Simulation summary

Within r2SCAN, L12 CrPt3 (Pm-3m) is found to have a pressure coefficient of the highest-frequency mode of 2.2 cm-1/GPa, a γi of the highest-frequency mode of 2.53, a lowest Grüneisen parameter among modes from 50 cm-1 upward of 2.46 and a K of 236 GPa.
Within r2SCAN, SrSnF6 (Fm-3m) is found to have a pressure coefficient of the highest-frequency mode of 13.1 cm-1/GPa, a γi of the highest-frequency mode of 1.10, a lowest Grüneisen parameter among modes from 50 cm-1 upward of -1.6 and a K of 52 GPa.
Within r2SCAN, Y2O2(SeO4) (I41/acd) is found to have a pressure coefficient of the highest-frequency mode of 3.6 cm-1/GPa, a γi of the highest-frequency mode of 0.49, a lowest Grüneisen parameter among modes from 50 cm-1 upward of 0.13 and a K of 126 GPa.
CaRh2P2 (I4/mmm) was studied in r2SCAN, where its pressure coefficient of the highest-frequency mode equals 10.4 cm-1/GPa, its γi of the highest-frequency mode equals 3.79, its lowest Grüneisen parameter among modes from 50 cm-1 upward equals 1.76 and its K equals 146 GPa.
MnRhGe (P-62m) was studied in r2SCAN, where its pressure coefficient of the highest-frequency mode equals 3.8 cm-1/GPa, its γi of the highest-frequency mode equals 2.13, its lowest Grüneisen parameter among modes from 50 cm-1 upward equals -0.3 and its K equals 159 GPa.
SrHCl (P4/nmm) was studied in r2SCAN, where its pressure coefficient of the highest-frequency mode equals 19.7 cm-1/GPa, its γi of the highest-frequency mode equals 0.86, its lowest Grüneisen parameter among modes from 50 cm-1 upward equals 0.84 and its K equals 42 GPa.
GaAlN2 (I-42d) was studied in r2SCAN, where its pressure coefficient of the highest-frequency mode equals 5.0 cm-1/GPa, its γi of the highest-frequency mode equals 1.42, its lowest Grüneisen parameter among modes from 50 cm-1 upward equals 0.33 and its K equals 204 GPa.
Mg3HgO4 (Cmmm) was studied in r2SCAN, where its pressure coefficient of the highest-frequency mode equals 5.0 cm-1/GPa, its γi of the highest-frequency mode equals 1.33, its lowest Grüneisen parameter among modes from 50 cm-1 upward equals 1.12 and its K equals 154 GPa.
WMo3 (Fm-3m) was studied in r2SCAN, where its pressure coefficient of the highest-frequency mode equals 1.2 cm-1/GPa, its γi of the highest-frequency mode equals 1.53, its lowest Grüneisen parameter among modes from 50 cm-1 upward equals 1.53 and its K equals 286 GPa.
BaTi2O5 (C2) was studied in r2SCAN, where its pressure coefficient of the highest-frequency mode equals 2.6 cm-1/GPa, its γi of the highest-frequency mode equals 0.38, its lowest Grüneisen parameter among modes from 50 cm-1 upward equals -0.52 and its K equals 129 GPa.
Within r2SCAN, Gd2Zr2O7 pyrochlore is found to have a pressure coefficient of the highest-frequency mode of 4.5 cm-1/GPa, a γi of the highest-frequency mode of 1.03, a lowest Grüneisen parameter among modes from 50 cm-1 upward of 0.8 and a K of 177 GPa. In the lab, it shows a bulk modulus of 174 GPa (ultrasonic pulse-echo).
Within r2SCAN, BaGa4 (I4/mmm) is found to have a pressure coefficient of the highest-frequency mode of 7.3 cm-1/GPa, a γi of the highest-frequency mode of 2.04, a lowest Grüneisen parameter among modes from 50 cm-1 upward of -0.2 and a K of 54 GPa.
Within r2SCAN, dolomite-type BaTi(BO3)2 (R-3) is found to have a pressure coefficient of the highest-frequency mode of 7.2 cm-1/GPa, a γi of the highest-frequency mode of 0.50, a lowest Grüneisen parameter among modes from 50 cm-1 upward of -2.8 and a K of 86 GPa.
Within r2SCAN, Ag2BeSiS4 (I-4) is found to have a pressure coefficient of the highest-frequency mode of 9.3 cm-1/GPa, a γi of the highest-frequency mode of 1.32, a lowest Grüneisen parameter among modes from 50 cm-1 upward of 0.38 and a K of 74 GPa.
Ca(N3)2 (Fddd) was studied in r2SCAN, where its pressure coefficient of the highest-frequency mode equals 7.9 cm-1/GPa, its γi of the highest-frequency mode equals 0.17, its lowest Grüneisen parameter among modes from 50 cm-1 upward equals -4.8 and its K equals 48 GPa. As measured, it has a bulk modulus of 31 GPa.
2H-ZnSe was studied in r2SCAN, where its pressure coefficient of the highest-frequency mode equals 5.8 cm-1/GPa, its γi of the highest-frequency mode equals 1.75, its lowest Grüneisen parameter among modes from 50 cm-1 upward equals -1.4 and its K equals 65 GPa. In experiments on ZnSe (F-43m), the bulk modulus is 64.57 GPa.
Within r2SCAN, KAsO2 (Pbcm) is found to have a pressure coefficient of the highest-frequency mode of 6.0 cm-1/GPa, a γi of the highest-frequency mode of 0.15, a lowest Grüneisen parameter among modes from 50 cm-1 upward of 0.1 and a K of 21 GPa.
Sc5Rh4Si10 (P4/mbm) was studied in r2SCAN, where its pressure coefficient of the highest-frequency mode equals 7.0 cm-1/GPa, its γi of the highest-frequency mode equals 1.97, its lowest Grüneisen parameter among modes from 50 cm-1 upward equals -1.1 and its K equals 139 GPa.
Within r2SCAN, BaMg4Si3 (P4/mmm) is found to have a pressure coefficient of the highest-frequency mode of 9.7 cm-1/GPa, a γi of the highest-frequency mode of 1.38, a lowest Grüneisen parameter among modes from 50 cm-1 upward of 0.8 and a K of 55 GPa.
Within r2SCAN, La5Nb2O12 (C2/m) is found to have a pressure coefficient of the highest-frequency mode of 4.4 cm-1/GPa, a γi of the highest-frequency mode of 0.87, a lowest Grüneisen parameter among modes from 50 cm-1 upward of 0.49 and a K of 141 GPa.
SrCu2Sb2 (P4/nmm) was studied in r2SCAN, where its pressure coefficient of the highest-frequency mode equals 6.6 cm-1/GPa, its γi of the highest-frequency mode equals 2.33, its lowest Grüneisen parameter among modes from 50 cm-1 upward equals 1.4 and its K equals 68 GPa.
ThOs2Si2 (I4/mmm) was studied in r2SCAN, where its pressure coefficient of the highest-frequency mode equals 4.0 cm-1/GPa, its γi of the highest-frequency mode equals 1.88, its lowest Grüneisen parameter among modes from 50 cm-1 upward equals 1.0 and its K equals 189 GPa.
Zr3Al4C6 (R-3m) was studied in r2SCAN, where its pressure coefficient of the highest-frequency mode equals 5.6 cm-1/GPa, its γi of the highest-frequency mode equals 1.37, its lowest Grüneisen parameter among modes from 50 cm-1 upward equals 0.78 and its K equals 199 GPa.
kermesite (Sb2OS2) was studied in r2SCAN+rVV10, where its pressure coefficient of the highest-frequency mode equals 7.6 cm-1/GPa, its γi of the highest-frequency mode equals 0.28, its lowest Grüneisen parameter among modes from 50 cm-1 upward equals -2.3 and its K equals 23 GPa.
Within r2SCAN, BaTiOF4 (Pbcm) is found to have a pressure coefficient of the highest-frequency mode of 5.6 cm-1/GPa, a γi of the highest-frequency mode of 0.37, a lowest Grüneisen parameter among modes from 50 cm-1 upward of -0.22 and a K of 57 GPa.
Rb3H6TeO6Cl3 (R-3c) was studied in r2SCAN, where its pressure coefficient of the highest-frequency mode equals -6.9 cm-1/GPa, its γi of the highest-frequency mode equals -0.03, its lowest Grüneisen parameter among modes from 50 cm-1 upward equals -1.4 and its K equals 17 GPa.
Within r2SCAN, Ni3P (Cmcm) is found to have a pressure coefficient of the highest-frequency mode of 3.3 cm-1/GPa, a γi of the highest-frequency mode of 1.68, a lowest Grüneisen parameter among modes from 50 cm-1 upward of 1.6 and a K of 219 GPa. When Ni3P (schreibersite, I-4) is measured, the bulk modulus is 195 GPa (298 K, isothermal, 3rd-order Birch-Murnaghan fit, powder and single-crystal data combined, synchrotron XRD compression).
rock-salt BaSe was studied in r2SCAN+rVV10, where its pressure coefficient of the highest-frequency mode equals 5.8 cm-1/GPa, its γi of the highest-frequency mode equals 2.10, its lowest Grüneisen parameter among modes from 50 cm-1 upward equals 2.1 and its K equals 41 GPa. When it is measured, the bulk modulus is 39.6 GPa (298 K, isothermal).
Co2N (Pnnm) was studied in r2SCAN, where its pressure coefficient of the highest-frequency mode equals 3.9 cm-1/GPa, its γi of the highest-frequency mode equals 1.34, its lowest Grüneisen parameter among modes from 50 cm-1 upward equals 1.24 and its K equals 197 GPa.
Ca2RuO4 (Pbca) was studied in r2SCAN, where its pressure coefficient of the highest-frequency mode equals 4.5 cm-1/GPa, its γi of the highest-frequency mode equals 0.90, its lowest Grüneisen parameter among modes from 50 cm-1 upward equals -0.8 and its K equals 136 GPa.
HgCdSe2 (P3m1) was studied in r2SCAN+rVV10, where its pressure coefficient of the highest-frequency mode equals 5.9 cm-1/GPa, its γi of the highest-frequency mode equals 1.70, its lowest Grüneisen parameter among modes from 50 cm-1 upward equals 1.1 and its K equals 53 GPa.
Within r2SCAN+rVV10, In2SnTe (I-42d) is found to have a pressure coefficient of the highest-frequency mode of 6.2 cm-1/GPa, a γi of the highest-frequency mode of 1.20, a lowest Grüneisen parameter among modes from 50 cm-1 upward of -0.7 and a K of 39 GPa.